Computed values

Calculations on a (100) slab of Cd3SSeTe in Imm2 (8.9 Å thick layer) with PBE yield an ionization potential of 5.44 eV. Calculations on the (010) surface of CsYAg8 in C2/m (9.4 Å film) with LDA yield a calculated bandgap energy of 0.00 eV. With PBE+D3(BJ), we obtain for As_Te (site 1 of 3) in ordered Sb2Se1.5Te1.5 in Pm (1-in-12 replacement) (remark: doubtful) a substitutional energy of 0.60 eV. Calculations on a neutral Mo-on-S antisite in 2H-MoS2 in P63/mmc (24-atom cell) with rev-vdW-DF2 yield a maximum spin magnetic moment on a single atom of 1.642 μB. Calculations on a (110) slab of zincblende GaP (3.9 Å thick layer) with PBEsol yield an electron affinity of 3.83 eV. As measured, it has an electron affinity of 3.74 eV ((110) face, photoemission ionisation energy less the band gap). With LDA, we obtain for the (110) surface of half-Heusler NiMnSb in F-43m (6.2 Å film) (remark: doubtful: the average over energy may be far from the value at the Fermi level itself, and can even change the other way) a spin polarization near the Fermi level of 19.63 %. Calculations on a (100) slab of ordered Ta0.5Nb0.5N in Imm2 (8.8 Å thick layer) with PBEsol yield a mean NN distance of 2.138 Å, a distance between the top and bottom atomic planes of the slab of 7.186 Å and a separation of the closest pair of atoms of 2.032 Å. With PBE, we obtain for In2Ag5AuO4 in Pm an average volume per atom of 20.1 Å³/atom.